Task: estimate the PET-OMAD-S (machine-learned potential) result for NbC (niobium carbide) (space group P6̄m2) (at the lattice parameters of NbN).
Answer: C44 93.56 GPa, Poisson's ratio (Voigt–Reuss–Hill average) 0.326, polycrystalline longitudinal sound velocity 7.927 km s⁻¹, polycrystalline shear wave velocity 4.032 km s⁻¹ and Debye temperature Θ_D from the average sound velocity 611.1 K
When unstrained NbC (NaCl type, Fm-3m) is measured, the Debye temperature is 637 K (298 K, diffraction, X-ray Debye-Waller factors). When unstrained NbC (cubic, Fm-3m) is measured, the Poisson's ratio is 0.22 (293 K).

Q: What does GGA-PBEsol give for defect chalcopyrite zinc thiogallate (remark: doubtful)?
A: The mean nearest-neighbour distance is 2.290 Å.

Task: estimate the GGA-PBEsol result for SrTl (space group Pm3̄m) (remark: without LO-TO splitting).
Answer: maximum zone-center phonon frequency (no LO-TO splitting) 92 cm^-1

Q: What does GGA-PBEsol give for GaIn₂ (space group Fm3̄m)?
A: The ΔH_f is 0.05 eV per atom.

Task: estimate the GGA-PBEsol result for O₄SiSn (space group Cmmm).
Answer: ΔH_f -2.15 eV per atom

Task: estimate the PET-OMat-S (machine-learned potential) result for RuO₂ (ruthenium dioxide) (space group P4₂/mnm) ([110] axis strained uniaxially by -0.5%).
Answer: energy relative to the unstrained structure 0.355 meV/atom and σ_uniaxial (tensile > 0) -2.119 GPa

Task: estimate the r²SCAN result for Ti2WAl5 (space group P4/mmm).
Answer: ΔH_f -0.32 eV per atom

Task: estimate the LAK result for C15 CaAl2 (space group Fd-3m).
Answer: electronic density of states near the Fermi level (within about 0.2 eV) 0.420 states/eV per atom

Task: estimate the LDA result for LaI₃ (lanthanum iodide) (space group Fm3̄m).
Answer: volume 31.8 Å³/atom

Q: What does PET-OMAD-S (machine-learned potential) give for CuMgSn (space group F4̄3m) (remark: without LO-TO splitting)?
A: The maximum zone-center phonon frequency (no LO-TO splitting) is 229 cm^-1.

Q: What does SevenNet-0 (machine-learned potential) give for antifluorite rubidium sulfide (space group Fm3̄m) (+1.6% equibiaxial strain in (001), other strain components zero)?
A: The energy relative to the unstrained structure is 2.287 meV/atom and the average in-plane normal stress (+ tensile, − compressive) is 0.553 GPa.

Task: estimate the MS2 result for AlCu (space group Pm3̄m).
Answer: electronic density of states near the Fermi level (within about 0.2 eV) 0.309 states/eV per atom and average Fermi velocity 8.687 10⁵ m/s

Q: What does GGA-PBEsol give for AlBN2 (space group P-4m2)?
A: The B_0 is 268 GPa.

Task: estimate the r²SCAN result for AlB2-type yttrium diboride (space group P6/mmm) (ε_biax = +0.75% in the (101̄0) plane).
Answer: electronic density of states near the Fermi level (within about 0.2 eV) 0.291 states/eV per atom, average Fermi velocity 6.474 10⁵ m/s, energy relative to the unstrained structure 1.763 meV/atom and average in-plane normal stress (+ tensile, − compressive) 3.046 GPa

Task: estimate the r²SCAN result for Na5Li3Te4 (space group P-43m) (remark: doubtful: it includes the strain energy of another functional's geometry).
Answer: enthalpy of mixing ΔH_mix from the Fm3̄m end members Li₂Te and Na₂Te 39.46 meV/atom

Task: estimate the PET-OMat-S (machine-learned potential) result for N₂TaTi₂W (space group P4mm).
Answer: volume 12.5 Å³/atom

Q: What does GGA-PBEsol give for hcp rhenium?
A: The B_0 is 394 GPa.
In the lab, it shows a bulk modulus of 360 GPa (298 K).

Q: What does PET-MAD-S 1.6 (machine-learned potential) give for C₄Ta₃Zr (space group Pmmm)?
A: The G_Hill is 148.0 GPa, the VRH Young's modulus is 369.6 GPa, the Poisson's ratio (Voigt–Reuss–Hill average) is 0.249, the polycrystalline longitudinal sound velocity is 6.010 km s⁻¹, the polycrystalline shear wave velocity is 3.475 km s⁻¹ and the Debye temperature Θ_D from the average sound velocity is 508.0 K.

Q: What does GGA-PBEsol give for AlN₂Sc (space group P3m1)?
A: The calculated bandgap is 3.22 eV.

Q: What does GGA-PBEsol give for MoN₂Ta (space group Imm2)?
A: The B_0 is 368 GPa.

Task: estimate the GGA-PBE result for AlGaN₂ (space group R3̄m) ([0001] axis strained uniaxially by -0.8%).
Answer: energy relative to the unstrained structure 1.024 meV/atom and σ_uniaxial (tensile > 0) -4.403 GPa

Q: What does GGA-PBEsol give for gamma-MoC (space group P-6m2) (at 5 GPa)?
A: The B_0 is 394 GPa.

Q: What does PET-OMat-S (machine-learned potential) give for AuInPd₂ (space group P3m1)?
A: The G_Hill is 24.39 GPa, the VRH Young's modulus is 68.26 GPa, the C11 is 123.6 GPa, the C12 is 96.40 GPa, the C13 is 102.6 GPa and the C33 is 197.8 GPa.

Task: estimate the r²SCAN result for hcp magnesium (space group P6₃/mmc).
Answer: electronic density of states near the Fermi level (within about 0.2 eV) 0.388 states/eV per atom, Drude plasma energy ħω_p averaged over directions 7.362 eV, unscreened plasma energy in the basal plane 7.139 eV, intraband plasma frequency ω_p (E ∥ c) 7.790 eV, product of resistivity and electron mean free path, averaged over directions 10.51 10⁻¹⁶ Ω m² and ab-plane ρ × λ 10.98 10⁻¹⁶ Ω m²

Q: What does revPBE+D3(BJ) give for AlH₃ (aluminum hydride) (space group R3̄c)?
A: The m_h* (harmonic average over directions) is 1.061 m_0.

Q: What does LDA give for B19 MoPt (ε_biax = +1.5% in the (010) plane)?
A: The electronic density of states near the Fermi level (within about 0.2 eV) is 0.692 states/eV per atom, the average Fermi velocity is 4.038 10⁵ m/s, the energy relative to the unstrained structure is 12.41 meV/atom and the average in-plane normal stress (+ tensile, − compressive) is 9.698 GPa.

Q: What does HSE06@PBE give for YAlN2 (space group P3m1)?
A: The calculated minimum direct energy gap is 3.580 eV.

Task: estimate the r²SCAN result for Hg₄STe₃ (space group P4̄3m).
Answer: enthalpy of mixing ΔH_mix from the F4̄3m end members HgTe and HgS 22.90 meV/atom

Task: estimate the r²SCAN result for hcp zinc (ε_biax = -2.4% in the (0001) plane).
Answer: volume 14.9 Å³/atom
Experimentally, unstrained Zn (P63/mmc) has a volume of 15.21 Å³/atom (diffraction).

Q: What does r²SCAN give for alpha-Sn (space group Fd-3m) (-3% biaxial strain in the (001) plane, other dimensions held)?
A: The mean nearest-neighbour distance is 2.787 Å, the minimum first-shell distance around Sn is 2.787 Å and the longest Sn bond length in the first coordination shell is 2.787 Å.

Task: estimate the GGA-PBEsol result for Co₂IrNb (space group P4/mmm).
Answer: D_calc 13.22 g/cm^3, mean nearest-neighbour distance 2.609 Å, lattice parameter a 3.716 Å, lattice parameter c 3.664 Å and mean distance between the niobium site and the 12 closest atoms 2.615 Å

Q: What does PET-OMat-S (machine-learned potential) give for KLiS (space group P4/nmm)?
A: The average lattice thermal conductivity at room temperature is 2.571 W/(m·K), the κ_lat ⊥ c at room temperature is 2.951 W/(m·K), the lattice contribution to the c-axis thermal conductivity at room temperature is 1.812 W/(m·K) and the directionally averaged lattice thermal conductivity at room temperature without isotope scattering is 2.598 W/(m·K).